BaAg4As2 [P42/mnm] was studied in PBEsol, where its elastic stiffness c33 equals 128.1 GPa, its elastic stiffness c44 equals 36.79 GPa, its νH equals 0.322, its longitudinal sound velocity vl (polycrystalline) equals 3.834 km s⁻¹, its transverse elastic wave velocity in the polycrystal equals 1.965 km s⁻¹ and its Debye temperature ΘD from the average sound velocity equals 239.3 K.
Within r2SCAN, CaInGaF6 [P312] (remark: doubtful: it includes the strain energy of another functional's geometry) is found to have a formation energy of -3.1 eV per atom.
Within r²SCAN+D3(BJ), B substituting for Al (site 2 of 4) in In3GaAl4P8 [P3m1] (1 in 12) is found to have a substitution energy E_sub of 2.3 eV.
Co2PdNi4(11-20) [R3m, rhombohedral] (3.8 Å film) was studied in PBEsol+DMFT, where its maximum dynamically screened moment of a d shell in the paramagnetic state equals 1.610 μB, its maximum instantaneous local moment of a d shell equals 1.884 μB and its quasiparticle mass enhancement equals 4.091.
Within HSE06, TlNiO3 [Pnma] is found to have a net magnetic moment μ of 0.2 Bohr magnetons per atom.
Hf substituting for V in Nb6VAl [Pm-3] (1 in 4) was studied in r²SCAN+rVV10, where its substitution energy E_sub equals 0.2 eV.
Within WC, barium-site potassium (K_Ba) in barium indate [C2/m, monoclinic] (25% K) (remark: doubtful) is found to have a theoretical max. energy gap near EF of 0.892 eV. In experiments on Ba2In2O5 (Ima2), the optical gap is 2.94 eV (at an unstated temperature, by diffuse reflectance spectroscopy, on a polycrystal).
Within PBEsol, NiAu3 [C2/m, monoclinic] is found to have a lattice parameter a of 5.612 Å, a b-axis lattice constant of 5.612 Å and a c of 8.311 Å.
Within TASK, a two-dimensional crystal of Mo2S2SeTe [C2/m, monoclinic] (1 layer) (remark: doubtful) is found to have an electron affinity (EA) of 3.3 eV.
A slab model of the (010) surface of FeCo2B (about 10 Å thick, with Ni for the outermost Co) was studied in PBEsol, where its net magnetic moment μ equals 1.0 Bohr magnetons per atom.
Silver-site molybdenum (Mo_Ag) in 2H-silver aluminate (1 in 8) was studied in PBEsol+U, where its net magnetic moment of the simulation cell (spin only) equals 0.946 μB and its maximum local spin moment equals 0.598 μB.
Pd2Ag7(10-10) [P-31m, trigonal] (17.0 Å film) was studied in GAM, where its E_vac − EF equals 4.1 eV.
In2GaTe3(110) [I4/mmm, tetragonal] (12.1 Å film) was studied in PBEsol, where its E_vac − EF equals 4.5 eV.
Zn3Al3Ga2 [R-3m, rhombohedral] was studied in BEEF-vdW, where its DOS within ~0.4 eV of EF equals 0.341 states/eV per atom and its elastic stiffness c12 equals 42.68 GPa.
Within PBEsol, a neutral Ti vacancy (site 1 of 2) in Ti4SnBiN2 [P-6m2] (32-atom cell, from the pure elements) (remark: doubtful) is found to have a defect formation enthalpy ΔHf of 2.1 eV.
Within HSE06, a neutral O interstitial in Ca2Ir2GaSi [P4mm] (24-atom cell, from the pure elements) (remark: doubtful: it includes the strain energy of another functional's geometry) is found to have a defect formation enthalpy ΔHf of -4.6 eV.
Within HSE06+D3(BJ), tin-site germanium (Ge_Sn) (next to 3 S and 3 Te) in Sn2S3Te [P3m1, trigonal] (1 in 8) (remark: doubtful: it includes the strain energy of another functional's geometry) is found to have a substitution energy E_sub of 0.7 eV.
melilite-type Be2Nd2SiO7 was studied in r2SCAN, where its atomic volume equals 11 A^3/atom. Experimentally, it has a volume of 11.31 Å³/atom (diffraction).
Antimony-site lead (Pb_Sb) in Sr2PtNSb [P4/mmm, tetragonal] (1 in 6) was studied in r2SCAN, where its substitution energy E_sub equals 1.1 eV.
Within HSE06, Ba5Se4Te(100) [Immm, orthorhombic] (7.0 Å film) is found to have a theoretical direct gap Eg,dir of 1.798 eV.
Ti4In3(10-10) [P63/m, hexagonal] (13.8 Å film) was studied in HSE06 (remark: doubtful: it includes the strain energy of another functional's geometry), where its specific surface energy equals 1.8 J/m².
A two-dimensional crystal of TiSbSe4 was studied in HISS, where its DOS within ~0.4 eV of EF equals 0.242 states/eV per atom.
A (11-20) film of RbBS2 (about 8 Å thick, with Cs for the outermost Rb) was studied in vdW-DF-C09, where its electron affinity (EA) equals 1.0 eV.
CaMnSb2(101) [P4/nmm, tetragonal] (7.9 Å film) was studied in HSE06 (remark: not the ground state; doubtful), where its E_vac − EF equals 4.1 eV.